WNbS2Se2 (P3m1) by r2SCAN+D3(BJ) (remark: without LO-TO splitting) → highest optical phonon frequency at Γ 405 cm⁻¹
W2TiSi2C5 (R3m), uniaxially strained by +3% along [0001], zero transverse strain by DFT (PBEsol) (remark: without LO-TO splitting) → highest optical phonon frequency at Γ 756 cm⁻¹
V2NbFe (P4/mmm) by DFT (PBEsol) → cell volume per atom 13.4 Å3/atom
Na3In2GaO6 (P-31m), uniaxial strain ∥ [0001]: -2% by DFT (r2SCAN) → cell length a 5.413 Å, cell parameter along the c axis 5.543 Å, density ρ 5.481 g/cm³, average nearest-neighbor distance 2.166 Å, shortest In–X distance (X in the first shell) 2.184 Å, maximum first-shell In–neighbour separation r_max 2.184 Å
V6Al2C (Immm) by hybrid DFT (HSE06) → cell volume per atom 12.7 Å3/atom
RuAl2 (Fddd) by DFT (PBEsol) → cell volume per atom 13.8 Å3/atom
shandite-type Ni3In2Se2, pressurized to 16 GPa by r2SCAN+SOC → density of electronic states g(E) within roughly 0.2 eV on either side of the Fermi level 0.445 states/eV per atom
MgZn4S3Se2 (R3m), at the lattice parameters of CdZn4S3Se2 by hybrid DFT (HSE06) → computed bandgap 2.62 eV
PdGa5 (P-62m) by HSE03 → computed bandgap 0.00 eV; vs expt.: PdGa5 (I4/mcm): band gap 0 eV (a metal, no gap)
CoNiB2 (Amm2), at 12 GPa by BEEF-vdW → density of electronic states g(E) within roughly 0.2 eV on either side of the Fermi level 0.501 states/eV per atom, average Fermi velocity 3.367 10⁵ m/s, direction-averaged Drude plasma frequency 4.901 eV, ρ0λ averaged over transport directions 8.048 10⁻¹⁶ Ω m²
SrYAl2 (Amm2), at the lattice parameters of SrCaAl2 by DFT (PBEsol) → average nearest-neighbor distance 2.996 Å, mean bond length between the Y site and its 6 nearest neighbours 3.154 Å
Ba2Sr2Cd4Si3Ge (I4mm), at the lattice parameters of Ba2Sr2Mg4Si3Ge by PET-OMAD-S (machine-learned potential) (remark: without LO-TO splitting) → highest optical phonon frequency at Γ 230 cm⁻¹
TaNO (C2/m), uniaxial strain ∥ [001]: -4.5% by DFT (PBEsol) (remark: without LO-TO splitting) → highest optical phonon frequency at Γ 956 cm⁻¹; vs expt.: unstrained TaNO (P21/c): highest zone-centre phonon 835 cm⁻¹ (powder, Raman at ambient conditions)
KCl2 (C2/m) by PBEsol+D3 → computed bandgap 2.66 eV
Cs2SiAsP (Ima2) by DFT (PBEsol) → cell volume per atom 33.4 Å3/atom
VPt3 (Pm-3m), +3% uniaxial strain along [001] by DFT (r2SCAN) → density ρ 17.65 g/cm³, average nearest-neighbor distance 2.730 Å, shortest V–X distance (X in the first shell) 2.730 Å, maximum first-shell V–neighbour separation r_max 2.785 Å, mean ε_trans -0.953 %
half-Heusler TiIrAs (F-43m), +1% biaxial strain in the (001) plane by DFT (PBEsol) → cell volume per atom 17.1 Å3/atom
Ta4CoSi (I422), uniaxial strain ∥ [110]: -0.8% by SG4 → cell volume per atom 15.5 Å3/atom
RbKNa2SeS (Imm2) by DFT (r2SCAN) → εs 8.5
B2NP (P-4m2), pressurized to 6 GPa by GFN1-xTB (tight binding) → lowest Γ-point phonon frequency excluding acoustic modes (imaginary reported as negative) 387.2 cm⁻¹
Cs2AgIrCl6 (Fm-3m) by hybrid DFT (HSE06) → computed bandgap 2.17 eV
zinc-blende AlP, uniaxial strain ∥ [110]: +2% by DFT (r2SCAN) → E_strained − E_unstrained 3.399 meV per atom, uniaxial stress σ (positive in tension) 2.646 GPa
Na2Pd3O4 (Immm), uniaxial strain ∥ [001]: +1% by DFT (r2SCAN) → cell volume per atom 12.3 Å3/atom
BaPdO3 (P6_322), at the lattice parameters of CaPdO3 by DFT (r2SCAN) → lowest Γ-point phonon frequency excluding acoustic modes (imaginary reported as negative) -186.9 cm⁻¹, mean high-frequency relative permittivity 5.766, long-wavelength refractive index n∞ averaged over polarisation directions 2.401, signed birefringence (nε − nω) 0.671